Computed values

| Formula | Symmetry | Case | Functional | Remark | Result | experimental value |
|---|---|---|---|---|---|---|
| Mg2CdO3 | C2/m | (100) surface, 6.6 Å film | PET-MAD-S 1.6+D3(BJ) (machine-learned potential) | - | surface energy γ 0.95 J/m² | - |
| CsErSe3S | Aem2 | - | MACE-MPA-0 (machine-learned potential) | not the ground state | bulk modulus B 38 GPa | - |
| Ta4C3 | R3m | neutral O in an interstitial position (O_i), 28-atom simulation cell, C-rich chemical potentials | SevenNet-0 (machine-learned potential) | - | formation energy E_f -2.36 eV | - |
| AlAg | P2/m | - | EAM (force field) | doubtful: it relaxed to a cell whose proportions differ from the given one's by over 8% | cell volume per atom 16.7 Å³ per atom | AlAg (R-3m): volume = 17.18 Å³/atom (diffraction) |
| HfSnO3 | R-3 | 2D sheet, 2 ML | BLYP | doubtful: the result may have an error that comes from the set-up or the analysis | calculated band gap 2.47 eV | - |
| ZnRuB4 | Pmm2 | (110) surface, slab thickness = 9.8 Å | PBEsol | - | DOS near EF (about ±0.2 eV) 0.253 states/eV per atom | - |
| CdZn5S2Se4 | R3 | - | PBEsol | - | conduction-band effective mass 0.11 mₑ | - |
| TaMoSSe3 | P3m1 | - | PBE+D3(BJ) | - | E_form -0.84 eV atom⁻¹ | - |
| Ti5C2N3 | R-3m | B substituting for C, 25% B | PBEsol | - | DOS near EF (about ±0.4 eV) 0.347 states/eV per atom | - |
| Al3PAsSb | Cm | Te substitutional on Sb (Te_Sb), on 1 of 6 sublattice sites | PBE | doubtful: it includes the strain energy of another functional's geometry | substitution energy E_sub 0.19 eV | - |
| corundum-type titanium sesquioxide | - | - | PBE | doubtful | DOS near EF (about ±0.2 eV) 0.402 states/eV per atom | - |
| nevskite (bismuth monoselenide) | P-3m1 | neutral Bi vacancy (V_Bi) (site 3 of 3), 36-atom simulation cell, Bi-rich chemical potentials | LDA | doubtful: it includes the strain energy of another functional's geometry | formation energy E_f 2.45 eV | - |
| Sn3GeSi2 | Imm2 | (010) surface, 8.6 Å film, hydrogen-capped | PBE+D3(BJ) | doubtful: it includes the strain energy of another functional's geometry | γ (relative to bulk and molecular H2) 0.472 J/m² | - |
| ordered Mg0.5Zn0.5Se | P4/mmm | - | PBEsol | doubtful | DOS near EF (about ±0.4 eV) 0.131 states/eV per atom | - |
| Si2CO2 | I-4m2 | - | HSE06@PBE | - | calculated band gap 3.96 eV | - |
| Hf5C2N3 | C2/m | S substitutional on N (S_N) (site 2 of 2), on 1 of 9 sublattice sites | PBE | doubtful | substitution energy E_sub 1.79 eV | - |
| Ni2SbAs | P-6m2 | (11-20) surface, 9.4 Å film | LDA | - | DOS near EF (about ±0.2 eV) 0.632 states/eV per atom | - |
| VHfO4 | Cmmm | Ta substitutional on Hf (Ta_Hf), on 1 of 4 sublattice sites | AM05 | - | total magnetization of the cell 5 Bohr magnetons; largest local spin magnetic moment μ_spin 1.232 Bohr magnetons | - |
| CsI3 | Pnma | (001) surface, 15.7 Å film | PBE | - | electron affinity (EA) 4.11 eV | - |
| zinc-blende boron antimonide | - | Si substitutional on B (Si_B), on 1 of 16 sublattice sites | HSE06 | - | calculated largest eigenvalue gap in the neighborhood of the Fermi level 0.810 eV; calculated occupied-unoccupied gap 0.000 eV | - |
| L12 Zn3Mn | Pm-3m | (111) surface, slab thickness = 4.4 Å | PBEsol | not the ground state | DOS near EF (about ±0.2 eV) 0.557 states/eV per atom; largest local spin magnetic moment μ_spin 3.400 Bohr magnetons | - |
| Cd2MgS3 | Imm2 | (010) surface, slab thickness = 18.4 Å | SCAN | - | ionization energy 6.56 eV | - |
| perovskite sodium trifluorozincate | - | (001) surface, slab thickness = 10.8 Å | PBE | - | electron affinity (EA) 3.40 eV | - |
| delafossite RhCuO2 | - | (10-10) surface, slab thickness = 3.5 Å | SCAN | - | calculated band gap 0.00 eV | bulk RhCuO2 (3-layer polytype, R-3m): band gap = 1.9 eV (powder, absorption edge in diffuse reflectance) |
| NbAs (niobium monoarsenide) | I41md | (100) surface, slab thickness = 6.9 Å | PET-OMAD-S (machine-learned potential) | - | surface energy γ 2.30 J/m² | - |
| Cu3CdMg2O6 | Cm | - | MACE-MPA-0 (machine-learned potential) | - | isotropic shear modulus μ (Hill approximation) 23.41 GPa; Hill-averaged Young's modulus 65.43 GPa; max. Γ phonon freq. (computed cell) 509.1 cm^-1; Hill-averaged Poisson ratio 0.397; polycrystalline longitudinal sound velocity 5.298 km/s; transverse acoustic velocity vT in polycrystalline form 2.186 km/s | - |
| triclinic copper(II) metavanadate | - | (100) surface, slab thickness = 13.3 Å | LDA | doubtful | net magnetization 0.04 μB per atom | - |
| β-GaSe | P63/mmc | sheet, 1 layer | PBEsol+D3(BJ) | - | ionization energy 5.90 eV | GaSe (phase not stated): ionisation energy = 5.4 eV |
| In3AsSb2 | P3m1 | (11-20) surface, 9.0 Å film | LDA | - | ionization energy 4.79 eV | - |
| CdNiCl4 | C2/m | sheet, 1 layer | rVV10 | - | calculated band gap 1.40 eV | - |
| Bi3SbSeTe5 | P1 | Pb substitutional on Sb (Pb_Sb), on 1 of 4 sublattice sites | optB88-vdW | doubtful: it includes the strain energy of another functional's geometry | substitution energy E_sub -0.24 eV | - |
| ordered Ge0.5Si0.5O2 | P21/c | (010) surface, slab thickness = 8.7 Å | HSE06@PBE | - | ionization energy 9.81 eV | - |